Computed values

With DFT-PBE, we obtain for TiVF6Cl2 [Fm-3m, cubic] a theoretical density of 3.586 g/cm3, an average nearest-neighbor distance ⟨dNN⟩ of 2.141 Å, an a of 8.070 Å and an average Ti-site bond length (6 nearest neighbors) of 1.944 Å.
With DFT-PBEsol, we obtain for seifertite (silica) a theoretical density of 4.314 g/cm3, an average nearest-neighbor distance ⟨dNN⟩ of 1.769 Å, an a of 4.082 Å, a b-axis lattice constant of 5.041 Å, a lattice parameter c of 4.496 Å and an average Si-site bond length (6 nearest neighbors) of 1.787 Å. Experimentally, SiO2 (Pbcn) has a density of 4.3 g/cm³ (seifertite) and a = 4.099, b = 5.018, c = 4.547 Å (powder, on the paper's own axes).
Calculations on AlHfN2F [P-6m2, hexagonal] with DFT-PBE yield a theoretical density of 7.179 g/cm3, an average nearest-neighbor distance ⟨dNN⟩ of 1.941 Å, an a of 3.324 Å, a lattice parameter c of 6.102 Å and an average Al-site bond length (5 nearest neighbors) of 1.887 Å.
Calculations on AgMn4O8 [R-3m, rhombohedral] with DFT-PBEsol yield a theoretical density of 4.803 g/cm3, an average nearest-neighbor distance ⟨dNN⟩ of 1.947 Å, an a of 5.660 Å, a lattice parameter c of 17.03 Å and an average Ag-site bond length (6 nearest neighbors) of 2.454 Å.